## Ni-Fe compound Ni3Fe in Fm-3m
GGA-PBE results
volume: 11 Å³ per atom
expt.: Ni3Fe (Pm-3m): volume 11.14 Å³/atom (diffraction)

## MgScSe2I in P2/m
GGA-PBEsol results
elastic Debye temperature: 191.5 K